compound & space group & system & functional & remark & result & observed \\
\hline
orthorhombic calcium hafnate & - & - & r2SCAN & - & density 6.98 g/cm³; energy above competing phases -38 meV/atom; cohesive energy 7.05 eV/atom & - \\
InNbO3 & R-3, no. 148 & - & r2SCAN+rVV10 & - & exfoliation energy 18.83 meV/Å² & - \\
GePdZr & Pnma, no. 62 & (2 1 0) face & r2SCAN & on (210), next to Pd and Zr & barrier to splitting adsorbed H2 in r2SCAN 0.39 eV; energy of H2's fragments side by side in r2SCAN -0.35 eV; transition-state energy for splitting H2 in r2SCAN 0.06 eV & - \\
NiO48V16Zn15 & P1, no. 1 & - & r2SCAN+U & the magnetic order is undecided & magnetic moment 0.2 μB/atom & - \\
ZrPd3 & Pm-3m & - & r2SCAN & - & volume 16 Å³/atom & ZrPd3 (P63/mmc): volume = 15.74 Å³/atom (diffraction) \\
AsCdSbSn & Cc, no. 9 & - & HSE06 & without spin-orbit coupling & calculated band gap 0.2 eV & - \\
Ni3PtSi4 & P21/m, no. 11 & - & r2SCAN & - & shear modulus 92 GPa; Young's modulus 236 GPa & - \\
C8MnSc15 & P3m1, no. 156 & - & r2SCAN & - & volume 18 Å³/atom & - \\
AlCuHg2Se4 & I-42m, no. 121 & - & r2SCAN+rVV10 & - & shear modulus 18 GPa; Young's modulus 50 GPa & - \\
Ba24CrO40Si7 & I-4m2, no. 119 & - & r2SCAN & - & bulk modulus 83 GPa & - \\
Na5Gd4Si4O16F & I-4 & - & r2SCAN & - & shear modulus 50 GPa; Young's modulus 130 GPa & - \\
Ag16Al7Ga8InTe32 & I-4, no. 82 & - & r2SCAN+rVV10 & - & density 5.68 g/cm³; energy above competing phases 0 meV/atom; cohesive energy 3.20 eV/atom & - \\
Th6MnTl2 & P-62m & - & r2SCAN & - & magnetic moment 0.0 μB/atom & - \\
Sr2YTaO6 & P21/c & - & HSE06 & - & calculated least direct gap 5.56 eV & band gap = 4.7 eV (powder, diffuse reflectance) \\
BABF & P-62c, no. 190 & - & G0W0 with the Bethe-Salpeter equation (from r2SCAN) & - & calculated optical gap by G0W0 and the Bethe-Salpeter equation 8.72 eV; energy of the lowest direct exciton by G0W0 and the Bethe-Salpeter equation 8.79 eV; calculated binding energy of the exciton that the optical gap counts 1.37 eV & optical gap = 7.52 eV (UV absorption edge) \\
AsCuGeSe & R3m, no. 160 & - & HSE06 & - & density 5.49 g/cm³; energy above competing phases -10 meV/atom & - \\